Computed values

alpha-quartz silicon dioxide [P3$_{2}$21, trigonal], +1% [1$\bar{1}$00] uniaxial strain
functional: rigid-ion Morse (force field)
remark: without LO-TO splitting
highest-frequency Γ mode without LO–TO splitting: 1052 cm-1
observed: unstrained SiO2 (P3221): highest zone-centre phonon 1157 cm⁻¹ (1.5 K, infrared reflectivity fit)

KLaHf2O6 [Pmm2]
functional: PBE
remark: doubtful: it includes the strain energy of another functional's geometry
ΔE$_{f}$: -3.19 eV/atom

cobalt zinc arsenide (Co$_{3}$Zn$_{3}$As$_{2}$) [Pmm2, orthorhombic]
functional: MACE-MPA-0 (machine-learned potential)
remark: without LO-TO splitting
highest-frequency Γ mode without LO–TO splitting: 330 cm-1

Ga2AlAs3 [P3m1]
functional: PBEsol
a: 4.024 Å
lattice parameter c: 9.846 Å
ρ: 4.706 g/cm^3
average nearest-neighbor distance: 2.461 Å
minimum distance from Al to its nearest neighbors: 2.459 Å
longest center-to-vertex distance in the Al coordination polyhedron: 2.462 Å

dysprosium vanadium carbide (Dy$_{5}$V$_{3}$C) [Cmcm, orthorhombic]
functional: PBE
cell volume per atom: 23.6 Å³/atom

4H diamond (C) [P63/mmc]
functional: PBEsol
cell volume per atom: 5.6 Å³/atom
observed: C (Fd-3m): volume 5.67 Å³/atom (313 K, diffraction)

HfZrTi$_{2}$W$_{8}$ intermetallic [P3m1, trigonal], biaxial ε$_{∥}$ = +2.4%, (0001) plane
functional: PET-MAD-S 1.6 (machine-learned potential)
cell volume per atom: 18.3 Å³/atom

C$_{2}$GeSi$_{2}$Sn [Cm, monoclinic]
functional: PBEsol
minimum distance from Si to its nearest neighbors: 1.889 Å
longest center-to-vertex distance in the Si coordination polyhedron: 1.996 Å

monoclinic tungsten(VI) oxide [P2$_{1}$/c, monoclinic], -1.6% [001] uniaxial strain
functional: revTPSS
remark: doubtful: the cells may differ in a second way, such as a distortion that only some of them made, so their differences needn't come from the stated change
theoretical bandgap energy: 1.36 eV
observed: unstrained WO3 (monoclinic, P21/c): band gap 2.8 eV

La3AgSnS7 [P63]
functional: HSE06@PBE
theoretical direct gap E$_{g}$,dir: 3.299 eV

mixed-valence perovskite AuCl$_{3}$Cs, +0.8% [001] uniaxial strain
functional: PBEsol
remark: doubtful
ε$_{s}$: 18.3

potassium aluminum zirconium oxide (KAlZr$_{2}$O$_{6}$) [Fm$\bar{3}$m, cubic]
functional: TPSS
remark: doubtful: it includes the strain energy of another functional's geometry
energy relative to the Amm2 phase: 600.0 meV/atom

CuPt-ordered In2PAs [R3m]
functional: PBEsol
remark: without LO-TO splitting
highest-frequency Γ mode without LO–TO splitting: 300 cm-1

SSeSn$_{2}$ [Pmm2, orthorhombic]
functional: PBE
longest center-to-vertex distance in the Sn coordination polyhedron: 3.249 Å

rock-salt lanthanum monosulfide [Fm$\bar{3}$m, cubic]
functional: PBE
a: 5.882 Å
ρ: 5.579 g/cm^3
average nearest-neighbor distance: 2.941 Å
observed: a = 5.84 Å (rock-salt), density 5.61 g/cm³ (x-ray)

CoGa2O4 [Fd-3m]
functional: MS2
hole conductivity effective mass (directional harmonic mean): 2.979 m0
largest atomic spin magnetic moment: 2.514 μ_B